Simulation summary

* SrNiO$_3$(10-10) surface (space group P6$_3$mc), 4.6 Å film: HSE computed band gap 3.26 eV
* AgNCO (space group P2$_1$/m), 2D sheet, 1 layer: r2SCAN+D3(BJ) enthalpy of formation -0.19 eV per atom
* TiAl$_3$N$_4$(100) surface (space group I4/mmm), 8.2 Å film: HSE03 workfunction 1.90 eV
* L12-ordered Fe$_3$Pt, $\mathrm{Ru_{Pt}}$ defect, 1 in 8: GGA-PBEsol (remark: doubtful) M$_{tot}$ per cell 60.22 μ_B
* TaNbWMo (space group F-43m), (110) surface, 6.8 Å film: r²SCAN γ$_{surf}$ 2.98 J/m²
* Rb$_2$VCl$_4$Br$_2$ (space group I4/mmm): r²SCAN a-axis lattice constant 7.156 Å, c-axis lattice parameter 10.17 Å, mass density 3.338 g/cm³, nearest-neighbor distance averaged over all atoms 2.635 Å, minimum interatomic distance 2.309 Å
* ScSb$_3$Se$_4$Te$_2$ (space group P1), neutral $\mathrm{V_{Sb}}$ defect (site 2 of 3), 30-atom cell, from the pure elements: SevenNet-0+D3(BJ) (machine-learned potential) ΔE$_f$ 1.48 eV
* Co$_2$PtNi$_2$Al$_3$ (space group Cmmm): HSE N(E) within ~0.4 eV of E$_F$ 0.372 states/eV per atom
* alpha-Si3N4 (space group P31c), Te substituting for Si (site 2 of 2), 1 in 12: rVV10 computed width of the largest electronic gap close to E$_F$ 2.187 eV, computed highest occupied to lowest unoccupied eigenvalue gap 2.187 eV; vs measured: undoped Si3N4 (P31c): optical gap = 5.6 eV (powder, diffuse reflectance edge)
* Hf$_2$ZrTiSe$_8$ (space group P2), 2D sheet, 2 layers: r2SCAN+D3(BJ) conduction band minimum below the vacuum level 5.29 eV
* HfCrSi(010) surface (space group Pnma), 6.8 Å film: r2SCAN+rVV10 (remark: doubtful: it includes the strain energy of another functional's geometry) γ$_{surf}$ 2.87 J/m²
* Cu$_7$GaAl$_4$(001) surface (space group P-1), 12.6 Å film: HISS (remark: doubtful: it includes the strain energy of another functional's geometry) γ$_{surf}$ 1.11 J/m²
* Bi$_5$SbS$_4$Te$_5$ (space group P3m1), $\mathrm{N_{S}}$ defect (site 1 of 4), 1 in 12: rVV10 a-axis lattice constant 4.267 Å, c-axis lattice parameter 29.33 Å, mean dopant-site bond length (CN = 3) 2.316 Å, change in cell volume per atom -1.943 %
* MgLaNi$_2$Ga$_2$ (space group P-3m1): HSE N(E) within ~0.4 eV of E$_F$ 0.477 states/eV per atom
* InAl$_2$Sb$_3$(100) surface (space group C2), 13.3 Å film: HSE conduction band minimum below the vacuum level 3.80 eV
* Zr$_3$Sn(111) surface (space group Pm-3m), 10.2 Å film: GGA-PBEsol workfunction 4.27 eV